How well do first-principles methods describe RbCaF3 (Pm-3m)?

Bulk modulus
- calculated, BEEF-vdW: 44.6 GPa
- calculated, r2SCAN+D4: 55.8 GPa
- calculated, HSE: 50.7 GPa
- calculated, rVV10: 53.9 GPa
- calculated, LDA: 63.8 GPa
- calculated, RPBE: 39.8 GPa
- calculated, PBE0: 50.9 GPa
- calculated, optB86b-vdW: 52.9 GPa
- calculated, GGA-PBE: 47.3 GPa
- calculated, GGA-PBEsol: 52.7 GPa
- calculated, rev-vdW-DF2: 52.3 GPa
- calculated, RPA, on the r2SCAN structure: 54.7 GPa
- calculated, r²SCAN: 55.1 GPa
- calculated, vdW-DF3-opt2: 53.8 GPa
- expt.: 50.33 GPa (cubic perovskite, 298 K, adiabatic, from single-crystal elastic constants, ultrasonic pulse)

Lattice constant a
- calculated, rev-vdW-DF2: 4.462 Å
- calculated, HSE: 4.48 Å
- calculated, optB88-vdW: 4.456 Å
- calculated, optB86b-vdW: 4.455 Å
- calculated, HSEsol: 4.421 Å
- calculated, LDA: 4.348 Å
- calculated, MS2: 4.458 Å
- calculated, GGA-PBEsol: 4.437 Å
- calculated, GGA-PBE: 4.513 Å
- calculated, PBE0: 4.476 Å
- calculated, revTPSS: 4.485 Å
- calculated, revPBE: 4.59 Å
- calculated, r2SCAN+D3: 4.432 Å
- calculated, r²SCAN: 4.45 Å
- expt.: 4.45 Å (cubic perovskite)
- expt.: 4.452 Å (cubic perovskite, X-ray powder diffraction)
- expt.: 4.455 Å

Volume
- calculated, PBE0: 17.94 Å³/atom
- calculated, GGA-PBEsol: 17.47 Å³/atom
- calculated, HSE: 17.97 Å³/atom
- calculated, MS2: 17.72 Å³/atom
- calculated, r²SCAN: 17.62 Å³/atom
- calculated, r2SCAN+D3: 17.41 Å³/atom
- calculated, GGA-PBE: 18.4 Å³/atom
- calculated, PET-MAD-S 1.6+D3(BJ) (machine-learned potential): 17.39 Å³/atom
- calculated, B3LYP: 18.31 Å³/atom
- calculated, revPBE: 19.34 Å³/atom
- calculated, PET-OMat-S (machine-learned potential): 18.42 Å³/atom
- calculated, LAK: 17.53 Å³/atom
- calculated, LDA: 16.44 Å³/atom
- calculated, BLYP: 18.83 Å³/atom
- expt.: 17.56 Å³/atom (diffraction)

Shear modulus
- calculated, rVV10: 28.8 GPa
- calculated, PBE0: 28.2 GPa
- calculated, vdW-DF3-opt2: 29.3 GPa
- calculated, r²SCAN: 29.79 GPa
- calculated, HSE06+D3: 30.1 GPa
- calculated, BEEF-vdW: 26.4 GPa
- calculated, GGA-PBE: 26.2 GPa
- calculated, optB88-vdW: 29.4 GPa
- calculated, GGA-PBEsol: 28.2 GPa
- calculated, BLYP: 25.5 GPa
- calculated, rev-vdW-DF2: 28.8 GPa
- calculated, LDA: 31.37 GPa
- calculated, HSEsol: 29.6 GPa
- calculated, HSE: 28.1 GPa
- expt.: 27.28 GPa (cubic perovskite, 298 K, Hill average of measured single-crystal elastic constants, ultrasonic pulse)

Transverse speed of sound
- calculated, PBE+D3: 3.009 km/s
- calculated, PET-OMat-S (machine-learned potential): 2.814 km/s
- calculated, PET-MAD-S 1.6+D3(BJ) (machine-learned potential): 2.805 km/s
- calculated, GGA-PBE: 2.821 km/s
- calculated, GGA-PBEsol: 2.859 km/s
- calculated, r²SCAN: 2.94 km/s
- calculated, LDA: 2.922 km/s
- expt.: 2.821 km/s (perovskite, 298 K, Hill average of measured single-crystal constants, ultrasonic pulse)